First-principles data

[MACE-MPA-0 (machine-learned potential)] monoclinic AlGaO3 in C2/m: cell volume per atom = 10 Å3/atom
[MACE-MPA-0 (machine-learned potential)] molybdic anhydride, ultrathin sheet, uniaxial strain εyy = -1%, y in-plane and ⊥ shortest lattice vector: strain energy per atom = 0.330 meV atom⁻¹, 2D uniaxial stress σ (positive in tension) = -0.609 N/m
[DFT-LDA] r-boron nitride: cell volume per atom = 9 Å3/atom; vs experimental value: BN (F-43m): volume = 5.91 Å³/atom (diffraction)
[GFN1-xTB (tight binding)] S4 Se4 Ta1 W3 in P3m1, (0001) in-plane biaxial strain of -0.8%: cell volume per atom = 18 Å3/atom
[GGA-PBEsol] K3TaNb2O9 in Cm, +1% biaxial strain in the (001) plane: strain energy per atom = 1.231 meV atom⁻¹, half-trace of the in-plane stress tensor (compression negative) = 1.675 GPa
[MACE-MPA-0 (machine-learned potential)] intermetallic Ni2AgSn in F-43m: cell volume per atom = 15 Å3/atom
[BLYP] K2ClBr in R-3m: softest optical mode frequency at q = 0 (negative if unstable) = 73.86 cm^-1, average electronic part of the relative permittivity = 2.340
[DFT-LDA] intermetallic Au2Pb in Fd-3m, (001) in-plane biaxial strain of +1.6%: softest optical mode frequency at q = 0 (negative if unstable) = -35.61 cm^-1
[GGA-PBE] purple plague (gold dialuminide): θD from the mean sound velocity = 285.5 K; vs experimental value: Debye temperature = 192 K (from 197Au recoil-free fraction, Mössbauer recoil-free fraction)
[GGA-PBEsol] strontium aluminum tantalate in P4/mmm, +0.5% [100] uniaxial strain: c lattice constant = 7.782 angstrom, density = 6.623 g/cm^3, nearest-neighbor distance averaged over all atoms = 2.078 angstrom, shortest Sr nearest-neighbour distance = 2.580 angstrom, longest Sr bond length in the first coordination shell = 2.962 angstrom, average lateral strain = -0.111 %
[r²SCAN] LuSi2 in P6/mmm, +1% biaxial strain in the (0001) plane: N(E) within ~0.2 eV of EF = 0.529 states/eV per atom, average band velocity magnitude at EF = 7.329 10⁵ m/s, strain energy per atom = 2.326 meV atom⁻¹, half-trace of the in-plane stress tensor (compression negative) = 2.159 GPa
[GGA-PBEsol] intermetallic TiNbRu2 in P4/mmm: ΔHf = -0.5 eV/atom
[r2SCAN+D3(BJ)] ordered TiSe1.25Te0.75 in Pm: mean bond length between the Ti site and its 6 nearest neighbours = 2.649 angstrom
[GGA-PBEsol] S1 Se1 Sn1 in Cc: calculated lowest direct bandgap = 1.265 eV
[LAK] cadmium nickel oxide CdNiO2 in R-3m (remark: doubtful: it includes the strain energy of another functional's geometry): ΔHf = -1.3 eV/atom
[PW91] Co2 Fe5 Mn1 Ni1 Pt1 in Pm: total magnetic moment per atom = 1.9 μ_B/atom